r²SCAN predicts that the gadolinium ruthenium oxide Gd$_{5}$Ru$_{2}$O$_{12}$ in C2/m has a volume of 13.6 Å³ per atom.

r²SCAN gives InWN3 in C2/m a volume of 13.5 Å³ per atom.

r²SCAN predicts that the gallium boride Ga$_{6}$B in P-1 has a volume of 17.8 Å³ per atom.

r2SCAN+rVV10 predicts that Ca2MoSe3 in P-1 has a volume of 24.4 Å³ per atom.

r2SCAN+U gives the strontium manganese oxide Sr$_{3}$MnO$_{5}$ in P2$_{1}$/m a volume of 14.2 Å³ per atom.

r²SCAN gives Y2RuO6 in P-1 a volume of 12.4 Å³ per atom.

r²SCAN predicts that Ca2MoCu in Immm has a volume of 26.9 Å³ per atom.

r²SCAN gives CaNbO$_{2}$N (calcium niobium oxynitride) in Pmc2$_{1}$ a volume of 12.4 Å³ per atom.

r2SCAN+rVV10 predicts that AgZnBSe$_{3}$ in I2$_{1}$2$_{1}$2$_{1}$ has a volume of 20.1 Å³ per atom.

r2SCAN+rVV10 gives Zn2AlO2(AsO4) in P21/m a volume of 10.3 Å³ per atom.

r2SCAN+rVV10 gives GdNbSiN$_{4}$ in Ama2 a volume of 12.8 Å³ per atom.

r2SCAN+rVV10 predicts that AlSbO$_{4}$ (aluminum antimonate) in P-42$_{1}$m has a volume of 10.2 Å³ per atom.

r2SCAN+rVV10 gives Au$_{2}$WSiTe$_{5}$ in P-1 a volume of 26.8 Å³ per atom.

r²SCAN gives the W-Ru-Ir-Pt compound WRuIr$_{2}$Pt in P4/nmm a volume of 14.6 Å³ per atom.

HSEsol predicts that LiAlSe2 in I-42d has a volume of 22.7 Å³ per atom.

r2SCAN+rVV10 predicts that the thulium lutetium osmium telluride Tm$_{4}$LuOsTe$_{4}$ in P-1 has a volume of 27.6 Å³ per atom.

r²SCAN predicts that beta-lithium phosphate in Pmn2$_{1}$ has a volume of 9.6 Å³ per atom. Experimentally, it has a volume of 9.72 Å³/atom (diffraction).

r²SCAN predicts that BaMg2Sn in P4/nmm has a volume of 30.6 Å³ per atom.

r2SCAN+rVV10 gives the lanthanum cobalt sulfide La$_{2}$Co$_{2}$S$_{5}$ in Pnma a volume of 20.3 Å³ per atom.

r2SCAN+U predicts that Ca2YCuOs4O14 in C2 has a volume of 11.9 Å³ per atom.

r²SCAN predicts that CaFeC2 in Cc has a volume of 12.8 Å³ per atom.

r2SCAN+rVV10 predicts that AlWO5 in P-3 has a volume of 11.2 Å³ per atom.

r²SCAN predicts that the Cr-Ni-Ir compound CrNi$_{2}$Ir in P4/mmm has a volume of 12.0 Å³ per atom.

r²SCAN gives the magnesium zinc sulfide MgZn$_{3}$S$_{4}$ in P-43m a volume of 20.3 Å³ per atom.